Calculated properties

crystal; space group; system; theory; remark; volume per atom [Å³ per atom]; experiment
NaCl-type NaBr; -; +0.75% (111) biaxial strain; PET-MAD-S 1.6 (machine-learned potential); -; 26.6; unstrained NaBr (Fm-3m): volume = 26.64 Å³/atom (diffraction)
In2GaAl3P2N4; P1; -; PET-OMat-S+D3(BJ) (machine-learned potential); -; 14.8; -
TaNb2N3; No. 38; uniaxial strain ε = +2% along [100]; MACE-MPA-0 (machine-learned potential); -; 11.0; -
ordered Ge0.875Sn0.125; No. 156; -1.5% (0001) biaxial strain; SevenNet-l3i5 (machine-learned potential); -; 24.7; -
PtNi3SiGe3; No. 6; -1% (001) biaxial strain; DFT (PBE); -; 14.2; -
Au2O3; No. 43; -; DFT (PBE); doubtful; 13.9; volume = 12.95 Å³/atom (diffraction)
Fe3Zn; No. 221; -; DFT-LDA; -; 10.9; -
CaF2-type CoSi2; -; +0.8% (001) biaxial strain; rev-vdW-DF2; -; 12.9; unstrained CoSi2 (Fm-3m): volume = 12.87 Å³/atom (diffraction)
LiZnN; F-43m; -; PET-MAD-S 1.6 (machine-learned potential); -; 9.6; volume = 9.67 Å³/atom (diffraction)
Sc5YN6; No. 12; uniaxial strain ε = +3% along [100]; PET-OMat-S (machine-learned potential); -; 12.3; -
Fe2Si; P63/mmc; at 1.5 GPa; MACE-MPA-0 (machine-learned potential); -; 11.1; -
Ga6P5As; P3m1; -; PET-OMAD-S (machine-learned potential); -; 20.5; -
MnFe2Co; P-6m2; -; r2SCAN meta-GGA; doubtful; 12.4; -
FeZnTe2; P-4m2; +2.4% uniaxial strain along [110]; rev-vdW-DF2; -; 25.0; -
2H-SnS2; P-3m1; -; PET-OMat-S+D3(BJ) (machine-learned potential); -; 22.6; -
wurtzite AlN; -; +2.4% (0001) biaxial strain; DFT (PBEsol); -; 10.8; unstrained AlN (P63mc): volume = 10.43 Å³/atom (diffraction)